{"compound": "Ge₃Sn₈C", "space_group": "P3m1, #156", "system": "-3% biaxial strain in the (0001) plane", "method": "PBEsol", "volume [Å³/atom]": 27}
{"compound": "Ta₂SrO₆", "space_group": "C2/m, #12", "system": "+1.5% biaxial strain in the (100) plane", "observed": "unstrained Ta2SrO6 (Pnma): volume 13.12 Å³/atom (diffraction)", "method": "r2SCAN", "volume [Å³/atom]": 15}
{"compound": "AgRu₅W₄", "space_group": "C2/m, #12", "method": "PBEsol", "volume [Å³/atom]": 15}
{"compound": "Rb₂TeO₂F₄", "space_group": "I4/m, #87", "system": "-1.5% uniaxial strain along [100]", "method": "r2SCAN", "volume [Å³/atom]": 19}
{"compound": "Rb₆H₄ClF", "space_group": "C2/m, #12", "method": "PBEsol", "volume [Å³/atom]": 27}
{"compound": "SnBr₂", "space_group": "P3̄m1, #164", "method": "LDA", "volume [Å³/atom]": 31}
{"compound": "BiInNa₂I₆", "space_group": "R3, #146", "system": "+1% biaxial strain in the (0001) plane", "method": "r2SCAN", "volume [Å³/atom]": 42}
{"compound": "ScAuP2Se6", "space_group": "P-31c", "method": "r²SCAN+D3(BJ)", "volume [Å³/atom]": 24}
{"compound": "MoNb₁₁", "space_group": "Cmmm, #65", "method": "vdW-DF3-opt2", "volume [Å³/atom]": 18}
{"compound": "PtCo3Ni", "space_group": "R3m", "system": "+0.75% uniaxial strain along [010]", "method": "HSEsol", "volume [Å³/atom]": 12}
{"compound": "InGa3Sb3As", "space_group": "R3m", "system": "-3% uniaxial strain along [11-20]", "method": "PBEsol", "volume [Å³/atom]": 28}
{"compound": "RhFeSrAs₂", "space_group": "F222, #22", "system": "I-4m2 order", "method": "r2SCAN", "volume [Å³/atom]": 19}
{"compound": "CuSc₃O", "space_group": "Cmcm, #63", "system": "at 1.5 GPa", "method": "PBEsol", "volume [Å³/atom]": 15}
{"compound": "AlAu₆", "space_group": "R3̄, #148", "system": "at 15 GPa", "method": "r2SCAN", "volume [Å³/atom]": 16}
{"compound": "CdI₃", "space_group": "C2, #5", "system": "+1.6% biaxial strain in the (100) plane", "method": "r2SCAN", "volume [Å³/atom]": 47}
{"compound": "HfCa₂O₄", "space_group": "I4/mmm, #139", "method": "HSE06", "volume [Å³/atom]": 14}